Q: What does SevenNet-l3i5 (machine-learned potential) give for ScAgZn$_{2}$ (space group Fm$\bar{3}$m)?
A: The lowest optical phonon at the zone centre (negative if imaginary) is 111.7 cm⁻¹.

Q: What does PBEsol give for TlBiS$_{2}$ (space group R3m)?
A: The lowest optical phonon at the zone centre (negative if imaginary) is 41.00 cm⁻¹, the mean lattice thermal conductivity at 300 K is 1.012 W/(m K), the lattice thermal conductivity across the c axis at 300 K is 1.173 W/(m K), the lattice thermal conductivity along the c axis at 300 K is 0.690 W/(m K) and the mean lattice thermal conductivity at 300 K with a single isotope of each element is 1.013 W/(m K).
As measured, TlBiS2 (R-3m) has a thermal conductivity of 0.875 W/(m K) (300 K).

Q: What does r2SCAN give for Co2Zn2Ge (space group P-3m1) (-0.8% uniaxial strain along [11-20])?
A: The lowest optical phonon at the zone centre (negative if imaginary) is 116.7 cm⁻¹.

Task: estimate the MACE-MPA-0 (machine-learned potential) result for TiPdNiGa (space group F$\bar{4}$3m).
Answer: lowest optical phonon at the zone centre (negative if imaginary) 108.2 cm⁻¹

Q: What does PBEsol give for Sc2PbTiO6 (space group R3) (+3.6% biaxial strain in the (0001) plane)?
A: The lowest optical phonon at the zone centre (negative if imaginary) is 67.58 cm⁻¹, the mean electronic relative permittivity is 6.239, the long-wavelength refractive index (mean over directions) is 2.498 and the birefringence (extraordinary less ordinary index) is -0.132.

Task: estimate the PBEsol result for GaAl$_{3}$N$_{3}$As (space group P3m1).
Answer: lowest optical phonon at the zone centre (negative if imaginary) 58.57 cm⁻¹

Q: What does CHGNet 0.3.0+D3(BJ) (machine-learned potential) give for CdZnSeTe (space group I2$_{1}$2$_{1}$2$_{1}$)?
A: The lowest optical phonon at the zone centre (negative if imaginary) is 26.02 cm⁻¹.

Task: estimate the BEEF-vdW result for MoPt$_{2}$ (space group Immm).
Answer: lowest optical phonon at the zone centre (negative if imaginary) 104.0 cm⁻¹

Task: estimate the PBEsol result for TiIrGeSi (space group P4mm).
Answer: lowest optical phonon at the zone centre (negative if imaginary) 79.17 cm⁻¹

Task: estimate the r2SCAN result for CoCu$_{5}$ (space group P4/mmm) (ε_[001] = +2.25%, uniaxial).
Answer: lowest optical phonon at the zone centre (negative if imaginary) 83.29 cm⁻¹

Task: estimate the HSE06 result for Au$_{3}$Cu (space group I4/mmm).
Answer: lowest optical phonon at the zone centre (negative if imaginary) 73.60 cm⁻¹

Q: What does PBEsol give for Al3P2As (space group P3m1)?
A: The lowest optical phonon at the zone centre (negative if imaginary) is 74.25 cm⁻¹, the mean electronic relative permittivity is 8.708, the mean lattice thermal conductivity at 300 K is 45.62 W/(m K), the lattice thermal conductivity across the c axis at 300 K is 51.59 W/(m K), the lattice thermal conductivity along the c axis at 300 K is 33.70 W/(m K) and the mean lattice thermal conductivity at 300 K with a single isotope of each element is 45.62 W/(m K).

Q: What does PBEsol give for Sn$_{4}$Te$_{5}$ (space group I4/m)?
A: The lowest optical phonon at the zone centre (negative if imaginary) is -29.37 cm⁻¹.

Task: estimate the PET-OMat-S (machine-learned potential) result for Zr$_{2}$P$_{2}$TeSe (space group Imm2).
Answer: lowest optical phonon at the zone centre (negative if imaginary) 101.3 cm⁻¹

Task: estimate the PBEsol result for β-TeO$_{3}$ (-1.6% (10$\bar{1}$0) biaxial strain).
Answer: lowest optical phonon at the zone centre (negative if imaginary) 196.5 cm⁻¹, mean electronic relative permittivity 5.240 and long-wavelength refractive index (mean over directions) 2.289

Task: estimate the HSE06 result for Hf$_{2}$In$_{2}$N (space group R$\bar{3}$m).
Answer: lowest optical phonon at the zone centre (negative if imaginary) 55.50 cm⁻¹

Task: estimate the PBEsol result for Ga$_{3}$BN$_{2}$P$_{2}$ (space group P3m1) (cell parameters taken from Al$_{3}$BN$_{2}$P$_{2}$).
Answer: lowest optical phonon at the zone centre (negative if imaginary) 64.53 cm⁻¹

Q: What does r2SCAN give for Li2Ga (space group Cmcm) (+2% uniaxial strain along [010])?
A: The lowest optical phonon at the zone centre (negative if imaginary) is 77.67 cm⁻¹.

Task: estimate the r2SCAN result for BaMgOPo (space group P6$_{3}$mc).
Answer: lowest optical phonon at the zone centre (negative if imaginary) 38.32 cm⁻¹

Q: What does PBEsol give for SrAuZnGa (space group R3m)?
A: The lowest optical phonon at the zone centre (negative if imaginary) is 50.29 cm⁻¹.

Task: estimate the PBEsol result for Cd$_{2}$Zn$_{3}$S$_{2}$Se$_{3}$ (space group R3m) (-1% (11$\bar{2}$0) biaxial strain).
Answer: lowest optical phonon at the zone centre (negative if imaginary) 28.40 cm⁻¹

Q: What does SevenNet-0 (machine-learned potential) give for VPd3 (space group Pm-3m) (remark: not the ground state)?
A: The lowest optical phonon at the zone centre (negative if imaginary) is 45.52 cm⁻¹.

Q: What does r²SCAN+D3(BJ) give for SiS (space group Cmc21) (+2% biaxial strain in the (010) plane)?
A: The lowest optical phonon at the zone centre (negative if imaginary) is 18.08 cm⁻¹.

Q: What does PET-OMAD-S (machine-learned potential) give for Cd$_{3}$Sn$_{2}$Se$_{4}$Te (space group R3m)?
A: The lowest optical phonon at the zone centre (negative if imaginary) is 34.97 cm⁻¹.